First-principles data

rock salt CaTe (Fm-3m)
functional: DFT (PBEsol)
calculated density: 4.455 g cm⁻³
average nearest-neighbor distance: 3.150 Å
cell length a: 6.299 Å
mean bond length between the Ca site and its 6 nearest neighbours: 3.150 Å
measured: density 4.33 g/cm³ (B1), a = 6.345 Å (rocksalt)

LiNbO3-type LiTaO3
functional: DFT (PBEsol)
calculated density: 7.442 g cm⁻³
average nearest-neighbor distance: 1.945 Å
cell length a: 5.144 Å
c-axis lattice parameter: 13.78 Å
mean bond length between the Ta site and its 6 nearest neighbours: 1.990 Å
measured: density 7450 kg/m³, or 7.45 g/cm³ (single crystal, trigonal 3m), a = 5.159, c = 13.745 Å (powder XRD)

magnesium scandium boride (MgScB4) (Pmmm)
functional: DFT (PBEsol)
calculated density: 3.229 g cm⁻³
average nearest-neighbor distance: 2.010 Å
mean interatomic distance between magnesium and its 12 nearest neighbouring atoms: 2.494 Å
mean interatomic distance between scandium and its 12 nearest neighbouring atoms: 2.504 Å

Li4MgZn3As4 (P-43m)
functional: DFT (PBEsol)
calculated density: 4.311 g cm⁻³
average nearest-neighbor distance: 2.562 Å
cell length a: 5.954 Å
mean interatomic distance between zinc and its 4 nearest neighbouring atoms: 2.562 Å
mean interatomic distance between magnesium and its 4 nearest neighbouring atoms: 2.628 Å

W-Ru-In compound WRu2In (Fm-3m)
functional: DFT (PBEsol)
calculated density: 13.60 g cm⁻³
average nearest-neighbor distance: 2.708 Å
cell length a: 6.254 Å
mean bond length between the In site and its 8 nearest neighbours: 2.708 Å

hafnium selenide (HfSe2) (P2_1/c)
functional: DFT (PBEsol)
calculated density: 8.360 g cm⁻³
average nearest-neighbor distance: 2.642 Å
cell length a: 6.234 Å
lattice constant b: 6.641 Å
c-axis lattice parameter: 6.520 Å
angle between the a and c axes of the conventional cell: 97.99 degrees
measured: HfSe2 (P-3m1): density 7.46 g/cm³

cuprite Cu2O, +0.5% biaxial strain in the (001) plane
functional: DFT (PBEsol)
calculated density: 6.263 g cm⁻³
average nearest-neighbor distance: 1.833 Å
minimum first-shell distance around O: 1.833 Å
maximum first-shell O–neighbour separation r_max: 1.833 Å
lattice strain Δd/d0 of the (001) planes: -0.896 %
measured: unstrained Cu2O (Pn-3m): density 6 g/cm³ (293 to 298 K)

Cu3Al2GaO6 (C2/m)
functional: DFT (PBEsol)
calculated density: 5.532 g cm⁻³
average nearest-neighbor distance: 1.873 Å
cell length a: 5.010 Å
lattice constant b: 8.677 Å
c-axis lattice parameter: 5.908 Å
angle between the a and c axes of the conventional cell: 106.4 degrees

SrMg2 Laves phase
functional: DFT (PBEsol)
calculated density: 2.477 g cm⁻³
average nearest-neighbor distance: 3.321 Å
mean bond length between the Sr site and its 16 nearest neighbours: 3.776 Å

lithium cadmium phosphide (LiCd2P2) (I4/mmm)
functional: r2SCAN meta-GGA
calculated density: 4.635 g cm⁻³
average nearest-neighbor distance: 2.703 Å
cell length a: 4.274 Å
c-axis lattice parameter: 11.52 Å
mean bond length between the Cd site and its 4 nearest neighbours: 2.713 Å

D022 TaAl3 (I4/mmm)
functional: DFT (PBEsol)
calculated density: 6.978 g cm⁻³
average nearest-neighbor distance: 2.708 Å
cell length a: 3.829 Å
c-axis lattice parameter: 8.500 Å
mean bond length between the Ta site and its 12 nearest neighbours: 2.810 Å
measured: density 6.889 g/cm³ (X-ray), a = 3.842, c = 8.553 Å (D022)

titanium zirconium nitride (TiZr3N4) (P4/mmm)
functional: DFT (PBEsol)
calculated density: 6.956 g cm⁻³
average nearest-neighbor distance: 2.183 Å
cell length a: 3.177 Å
c-axis lattice parameter: 8.932 Å
mean bond length between the Ti site and its 6 nearest neighbours: 2.218 Å

scheelite-type SrMoO4
functional: DFT (PBEsol)
calculated density: 4.754 g cm⁻³
average nearest-neighbor distance: 1.908 Å
cell length a: 5.390 Å
c-axis lattice parameter: 11.91 Å
mean interatomic distance between strontium and its 8 nearest neighbouring atoms: 2.579 Å
measured: density 4.662 g/cm³ (scheelite), a = 5.403, c = 12.041 Å (298 K, diffraction)

half-Heusler LiZnAs (F-43m), -1% biaxial strain in the (001) plane
functional: DFT (PBEsol)
calculated density: 4.871 g cm⁻³
average nearest-neighbor distance: 2.536 Å
minimum first-shell distance around As: 2.536 Å
maximum first-shell As–neighbour separation r_max: 2.536 Å
lattice strain Δd/d0 of the (001) planes: 0.653 %
measured: unstrained LiZnAs (zincblende, F-43m): density 4.58 g/cm³

L12 ScPd3 (Pm-3m)
functional: DFT (PBEsol)
calculated density: 9.866 g cm⁻³
average nearest-neighbor distance: 2.788 Å
cell length a: 3.943 Å
mean bond length between the Pd site and its 12 nearest neighbours: 2.788 Å
measured: a = 3.969 Å (diffraction)

WTa2Pt (P4/mmm)
functional: DFT (PBEsol)
calculated density: 18.73 g cm⁻³
average nearest-neighbor distance: 2.778 Å
cell length a: 4.406 Å
c-axis lattice parameter: 3.383 Å
mean bond length between the Ta site and its 12 nearest neighbours: 2.890 Å

zircon-type YVO4
functional: DFT (PBEsol)
calculated density: 4.290 g cm⁻³
average nearest-neighbor distance: 1.806 Å
cell length a: 7.108 Å
c-axis lattice parameter: 6.246 Å
mean bond length between the Y site and its 8 nearest neighbours: 2.353 Å
measured: density 4.22 g/cm³ (298 K), a = 7.13 Å (ZrSiO4 type)

Pd-Cu-Sn compound Pd3Cu3Sn2 (P-6m2)
functional: DFT (PBEsol)
calculated density: 10.42 g cm⁻³
average nearest-neighbor distance: 2.684 Å
cell length a: 5.618 Å
c-axis lattice parameter: 4.358 Å
mean bond length between the Pd site and its 12 nearest neighbours: 2.753 Å

Ti-Mo-Al compound TiMoAl2 (I4/mmm)
functional: DFT (PBEsol)
calculated density: 5.407 g cm⁻³
average nearest-neighbor distance: 2.718 Å
cell length a: 3.844 Å
c-axis lattice parameter: 8.222 Å
mean bond length between the Mo site and its 12 nearest neighbours: 2.782 Å

beta-CoAl
functional: DFT (PBEsol)
calculated density: 6.345 g cm⁻³
average nearest-neighbor distance: 2.444 Å
cell length a: 2.822 Å
mean bond length between the Co site and its 8 nearest neighbours: 2.444 Å
measured: density 6.14 g/cm³ (B2, from lattice parameters), a = 2.864 Å (β, CsCl type)

strontium magnesium antimonide (SrMg2Sb2) (P-3m1)
functional: DFT (PBEsol)
calculated density: 4.247 g cm⁻³
average nearest-neighbor distance: 2.962 Å
cell length a: 4.700 Å
c-axis lattice parameter: 7.760 Å
mean bond length between the Mg site and its 4 nearest neighbours: 2.874 Å
measured: density 4.2 g/cm³ (Al2CaSi2 type, X-ray density), a = 4.701, c = 7.822 Å (polycrystal, powder X-ray diffraction)

LiAlGe (P4/nmm)
functional: r2SCAN meta-GGA
calculated density: 3.234 g cm⁻³
average nearest-neighbor distance: 2.614 Å
cell length a: 4.036 Å
c-axis lattice parameter: 6.718 Å
mean bond length between the Li site and its 13 nearest neighbours: 3.139 Å

IrRu5 (P-6m2)
functional: DFT (PBEsol)
calculated density: 14.36 g cm⁻³
average nearest-neighbor distance: 2.627 Å
cell length a: 2.697 Å
c-axis lattice parameter: 12.80 Å
mean bond length between the Ir site and its 12 nearest neighbours: 2.688 Å

barium calcium arsenide (BaCa2As2) (P-3m1)
functional: DFT (PBEsol)
calculated density: 3.823 g cm⁻³
average nearest-neighbor distance: 3.022 Å
cell length a: 4.838 Å
c-axis lattice parameter: 7.869 Å
mean bond length between the Ca site and its 4 nearest neighbours: 2.948 Å